DFT results

SnGe3 (P-4m2), neutral Ge-on-Sn antisite, 32-atom cell, Sn-rich; PBEsol (remark: doubtful: it includes the strain energy of another functional's geometry); energy of formation: -0.04 eV
V4Ta, slab model of the (110) surface, slab thickness ca. 8 Å, Miller indices {321} referred to the underlying cubic lattice; PBEsol; computed energy band gap: 0.00 eV
tetragonal Fe2B (I4/mcm); MACE-MPA-0 (machine-learned potential); average volume per atom: 9.0 Å3/atom [measured: volume 9.24 Å³/atom (diffraction)]
SnSi5C6 (No. 156), substitutional phosphorus on the silicon site (PSi) (site 1 of 5), substitution level 1/15; PBE (remark: doubtful); net μ_spin per cell: 0.250 μ_B; largest single-site spin moment (m_max): 0.024 μ_B
Ni5Pt4Fe3 (No. 47); r2SCAN+rVV10 (remark: doubtful: it includes the strain energy of another functional's geometry); formation energy from the elements: -0.25 eV per atom
Nb2Ta2TiN5(100) surface (No. 12), thickness t = 13.9 Å; PBEsol; density of electronic states g(E) within roughly 0.2 eV on either side of the Fermi level: 0.390 states/eV per atom
Ti3Nb2CN4 (Cm), neutral Nb vacancy (next to 2 C and 4 N), 30-atom cell, from the pure elements; WC (remark: doubtful: it includes the strain energy of another functional's geometry); energy of formation: 2.86 eV
stishovite (SiO2), (110)-oriented surface, thickness t = 11.9 Å; PBE; computed direct band gap: 3.828 eV [measured: bulk SiO2 (P42/mnm): optical gap 8.75 eV (single crystal, 290 K, optical absorption threshold)]